First-principles data

C12H8FeN10 (C2/m) by r2SCAN+rVV10 => mean atomic volume 11.1 Å³ per atom [lab value: volume 12.51 Å³/atom (293 K, diffraction)]